Computed values

* Ag$_{2}$BiXeF$_{11}$ (space group No. 15): r²SCAN+rVV10 highest magnetic moment on any atom 0.38 μB, μ_0M_s 0.00 T
* Mn$_{2}$VS$_{3}$ (space group No. 193): r²SCAN+rVV10 highest magnetic moment on any atom 4.22 μB, μ_0M_s 0.00 T, FM stabilisation energy against the most favourable competing order -224 meV per magnetic atom
* SrCa2Cr2O7 (space group Cmcm): r²SCAN+U highest magnetic moment on any atom 1.62 μB, μ_0M_s 0.00 T, FM stabilisation energy against the most favourable competing order -55 meV per magnetic atom
* Pr$_{4}$Co$_{3}$O$_{10}$ (space group No. 14): r²SCAN+U (remark: 4f moments left out; the magnetic order is undecided) highest magnetic moment on any atom 2.26 μB, μ_0M_s 0.39 T, absolute DOS spin polarization at E$_{F}$ 100 %, FM stabilisation energy against the most favourable competing order 0.0 meV per magnetic atom
* CuCrZrS4 (space group P4122): r²SCAN highest magnetic moment on any atom 2.73 μB, μ_0M_s 0.00 T, FM stabilisation energy against the most favourable competing order -5 meV per magnetic atom
* MoMn2GeC (space group Cmcm): r²SCAN highest magnetic moment on any atom 2.97 μB, μ_0M_s 0.00 T, absolute DOS spin polarization at E$_{F}$ 0.00 %, FM stabilisation energy against the most favourable competing order -61 meV per magnetic atom
* RbCeHgO$_{3}$ (space group No. 59): r²SCAN (remark: the magnetic order is undecided) highest magnetic moment on any atom 0.10 μB, μ_0M_s 0.00 T
* NbCr3C3 (space group R3m): r²SCAN highest magnetic moment on any atom 2.14 μB, μ_0M_s 0.43 T, absolute DOS spin polarization at E$_{F}$ 4 %, FM stabilisation energy against the most favourable competing order -112 meV per magnetic atom
* iron(II) oxide (space group No. 14): r²SCAN+U highest magnetic moment on any atom 3.30 μB, μ_0M_s 0.00 T, FM stabilisation energy against the most favourable competing order -82 meV per magnetic atom [experimental value: FeO (Fm-3m): ordered moment 4.03 μB (for Fe, for the composition Fe₀.₉₉O, at 8 K, by neutron diffraction, on a powder)]
* Mn$_{2}$NbSb (space group No. 139): r²SCAN highest magnetic moment on any atom 3.64 μB, μ_0M_s 0.94 T, absolute DOS spin polarization at E$_{F}$ 10 %, FM stabilisation energy against the most favourable competing order 46 meV per magnetic atom
* NiCoRuO$_{4}$ (space group No. 74): r²SCAN+U highest magnetic moment on any atom 2.47 μB, μ_0M_s 0.46 T, FM stabilisation energy against the most favourable competing order -68 meV per magnetic atom
* AgMnSbO$_{4}$F$_{2}$ (space group No. 14): r²SCAN+U+rVV10 (remark: the magnetic order is undecided) highest magnetic moment on any atom 2.52 μB, μ_0M_s 0.34 T, FM stabilisation energy against the most favourable competing order -1 meV per magnetic atom